crystal & symmetry & theory & computed bandgap energy [eV] & lab value \\
\hline
MgScZr$_{2}$N$_{4}$ & #74 & HSE06 & 0.00 & - \\
Na$_{4}$Ce$_{3}$PaTe$_{8}$ & #166 & r2SCAN+rVV10 & 0.00 & - \\
CsRbFeBr$_{4}$ & #2 & r2SCAN+U+rVV10 & 2.88 & - \\
Mn$_{3}$VS$_{8}$ & #186 & HSE06 & 0.00 & - \\
Sr$_{7}$HfN$_{6}$ & #60 & HSE06 & 2.04 & - \\
Ta$_{2}$O$_{3}$(SeO$_{3}$)$_{2}$ & #14 & HSE06 & 4.66 & - \\
CrSbSe3 & P21/m & HSE06 & 0.42 & CrSbSe3 (Pnma): band gap = 0.7 eV (polycrystal, resistivity against temperature) \\
PbYbF6 & C2/m & HSE06 & 2.37 & - \\